{"compound": "CdGeP₂", "space_group": "R3m", "system": "ε_biax = -1.5% in the (0001) plane", "method": "DFT-PBEsol", "(0001) out-of-plane strain [%]": 1.075}
{"compound": "Ru₂Cl₅Br", "space_group": "Amm2", "method": "rev-vdW-DF2", "average volume per atom [Å^3/atom]": 22.9}
{"compound": "NiCu", "space_group": "P6̄m2", "method": "DFT (r2SCAN)", "remark": "doubtful: it includes the strain energy of another functional's geometry", "relative energy E_rel vs. the CuPt-type polymorph [meV per atom]": 15.91}
{"compound": "VWCN", "space_group": "R3m", "system": "under uniaxial strain of -2% in the [0001] direction", "method": "DFT-PBEsol", "near-Fermi-level density of states (DOS, window half-width ≈ 0.2 eV) [states/eV per atom]": 0.467, "average Fermi velocity [10⁵ m/s]": 4.440, "elastic strain energy [meV per atom]": 4.547, "σ (uniaxial, tension positive) [GPa]": -7.339}
{"compound": "Co2NiCu2", "space_group": "P3m1", "system": "+1.5% uniaxial strain along [0001], other dimensions held", "method": "DFT-PBEsol", "⟨dNN⟩ [angstrom]": 2.452, "shortest bond length from Ni to its first coordination sphere [angstrom]": 2.436, "distance from nickel to the furthest atom in its first coordination sphere [angstrom]": 2.494}
{"compound": "WC-type VN", "space_group": "P-6m2", "method": "DFT-PBE", "remark": "doubtful", "near-Fermi-level density of states (DOS, window half-width ≈ 0.2 eV) [states/eV per atom]": 0.153}
{"compound": "TlI", "system": "sheet", "method": "DFT-PBE", "ionization potential [eV]": 5.32}
{"compound": "Ba3In2O6", "space_group": "I4/mmm", "system": "-2.4% biaxial strain in the (100) plane", "lab value": "unstrained Ba3In2O6 (I4/mmm): volume = 17.29 Å³/atom (diffraction)", "method": "CHGNet 0.3.0+D3(BJ) (machine-learned potential)", "average volume per atom [Å^3/atom]": 17.3}